Calculated properties

ordered Ba$_{0.5}$Ca$_{0.5}$Mn$_{2}$As$_{2}$ (space group Pm, #6)
functional: GGA-PBEsol
a-axis length: 6.887 Å
unit cell dimension b: 3.755 Å
lattice parameter c: 7.322 Å
mass density: 6.133 g/cm³
average nearest-neighbor distance ⟨d$_{NN}$⟩: 2.535 Å
interaxial angle β in the conventional cell: 94.92 degrees

α-TiPt, -1% (100) biaxial strain
functional: OFR2
N(E) within ~0.2 eV of E$_{F}$: 0.908 states/eV per atom
Fermi velocity averaged over the Fermi surface: 3.609 10⁵ m/s

PbSi$_{4}$O$_{9}$ (space group C2, #5)
functional: evGW@r2SCAN
theoretical minimum vertical band gap: 5.909 eV

C28H24N2O4S4 (space group P-1), at 0.5 GPa
functional: PET-MAD-S 1.6+D3(BJ) (machine-learned potential)
lowest zone-center optical phonon frequency (negative if imaginary): 44.42 cm⁻¹

GaBr2 (space group C2/m), at 3 GPa
functional: HSE
theoretical bandgap energy: 3.4 eV

Ti$_{2}$CoAl$_{5}$ (space group C2/m, #12)
functional: TM
N(E) within ~0.2 eV of E$_{F}$: 0.620 states/eV per atom

LaZn$_{4}$Ga$_{2}$ (space group Cmmm, #65), at a pressure of 20 GPa
functional: GGA-PBEsol
volume: 15 Å³ per atom

NbCoCu$_{4}$ (space group F-43m, #216)
functional: PET-OMat-S (machine-learned potential)
polycrystalline longitudinal sound velocity: 5.272 km/s
polycrystalline transverse sound velocity: 2.654 km/s
elastic Debye temperature θ$_{D}$: 380.5 K

PbSn2HgSe4 (space group Cmmm)
functional: r²SCAN
mass density: 7.437 g/cm³
average nearest-neighbor distance ⟨d$_{NN}$⟩: 2.963 Å

RhFeNi2O6 (space group R3), R3 order with 100% unlike pairs
functional: vdW-DF2
largest atomic spin magnetic moment: 1.229 μ_B

scheelite strontium tungstate (space group I4$_{1}$/a, #88), uniaxially strained by -1.5% along [110]
functional: r²SCAN
hole effective mass (harmonic mean over directions): 2.396 m_e
strain energy E$_{s}$: 1.258 meV/atom
tension-positive uniaxial stress: -1.655 GPa

FeAu3C6N6 (space group P-31m)
functional: GGA-PBEsol
N(E) within ~0.4 eV of E$_{F}$: 0.465 states/eV per atom
degree of spin polarisation around E$_{F}$: -14.40 %
largest atomic spin magnetic moment: 0.202 μ_B

AsSeI (space group C2/m, #12)
functional: DD-r2SCANH
theoretical bandgap energy: 1.5 eV

Na$_{2}$CdSTe (space group P3m1, #156)
functional: PET-OMat-S (machine-learned potential)
bulk modulus B: 25 GPa

ScHfCu$_{4}$Ga$_{2}$ (space group P4/mmm, #123)
functional: MACE-MPA-0 (machine-learned potential)
arithmetic mean of the Voigt and Reuss shear moduli: 26.81 GPa
E$_{VRH}$: 73.65 GPa
elastic stiffness coefficient c$_{11}$: 143.3 GPa
elastic stiffness coefficient c$_{12}$: 48.52 GPa
elastic stiffness coefficient c$_{13}$: 92.14 GPa
elastic stiffness coefficient c$_{33}$: 136.3 GPa

Ti2FeAuCo2Al2 (space group P-4m2)
functional: GGA-PBEsol
remark: not the ground state
volume: 13 Å³ per atom

MgCdZn$_{5}$O$_{7}$ (space group R3m, #160)
functional: HSE
theoretical bandgap energy: 2.0 eV

SrAg$_{2}$Pt (space group Cmcm, #63)
functional: r²SCAN
mass density: 9.378 g/cm³
average nearest-neighbor distance ⟨d$_{NN}$⟩: 2.831 Å
a-axis length: 4.560 Å
unit cell dimension b: 10.29 Å
lattice parameter c: 7.523 Å
⟨d$_{NN}$⟩ (Ag site, 6-fold coordination): 2.919 Å

HfSn$_{2}$PtS$_{8}$ (space group C2/m, #12)
functional: GGA-PBEsol
volume: 22 Å³ per atom

HfZr$_{2}$Pd$_{4}$As$_{4}$ (space group Pm, #6)
functional: PET-MAD-S 1.6 (machine-learned potential)
volume: 18 Å³ per atom

WCo$_{7}$ (space group Fm-3m, #225), +2% (001) biaxial strain
functional: GGA-PBEsol
total magnetic moment per atom: 1.0 μ_B/atom

ordered Hg$_{0.4}$Mg$_{0.6}$S$_{0.2}$Se$_{0.8}$ (space group R3m, #160), uniaxially strained by +2.4% along [0001]
functional: PET-MAD-S 1.6 (machine-learned potential)
volume: 27 Å³ per atom

PbZnOTe (space group P63mc)
functional: GGA-PBEsol
hole effective mass (harmonic mean over directions): 0.310 m_e
arithmetic mean of the Voigt and Reuss shear moduli: 21.97 GPa
E$_{VRH}$: 58.55 GPa
elastic stiffness coefficient c$_{11}$: 93.25 GPa
elastic stiffness coefficient c$_{12}$: 48.62 GPa

tetragonal tungsten trioxide (space group P4/nmm, #129)
functional: HSE
formation energy from the elements: -2.1 eV/atom
experiment: WO3 (P21/c): formation enthalpy -842.5 kJ/mol (298 K, Kubaschewski thermochemical tables)

silver(II) fluoride (space group Immm, #71), +4.5% (010) biaxial strain
functional: r2SCAN+D3(BJ)
theoretical bandgap energy: 0.0 eV
experiment: unstrained AgF2 (alpha-AgF2, Pbca): band gap 2.2 eV (ceramic, spectroscopic ellipsometry)

Li$_{2}$SiSO$_{6}$ (space group R3, #146)
functional: PBE0+SOC
theoretical minimum vertical band gap: 8.236 eV
arithmetic mean of the Voigt and Reuss shear moduli: 70.19 GPa
E$_{VRH}$: 176.2 GPa
elastic stiffness coefficient c$_{11}$: 430.2 GPa
elastic stiffness coefficient c$_{12}$: 128.7 GPa
elastic stiffness coefficient c$_{13}$: 8.58 GPa

NaCaYF6 (space group P3)
functional: r2SCAN+rVV10
remark: doubtful: it includes the strain energy of another functional's geometry
formation energy from the elements: -4.2 eV/atom

PuIn2 (space group Fd-3m)
functional: MACE-MPA-0 (machine-learned potential)
polycrystalline longitudinal sound velocity: 3.074 km/s
polycrystalline transverse sound velocity: 1.774 km/s
elastic Debye temperature θ$_{D}$: 198.6 K

Cs3BiAs6Se12 (space group P-3)
functional: MS1
theoretical bandgap energy: 1.9 eV

ordered Ba$_{0.5}$Sr$_{0.5}$NiZnGe$_{2}$ (space group C222, #21)
functional: r2SCAN+SOC
theoretical bandgap energy: 0.0 eV

HgZn2Cd2STe4 (space group P1)
functional: r²SCAN
hole effective mass (harmonic mean over directions): 0.220 m_e

ordered Y$_{3}$RhAl$_{2.5}$In$_{0.5}$Ge$_{2}$ (space group Amm2, #38)
functional: DFT-LDA
N(E) within ~0.4 eV of E$_{F}$: 0.322 states/eV per atom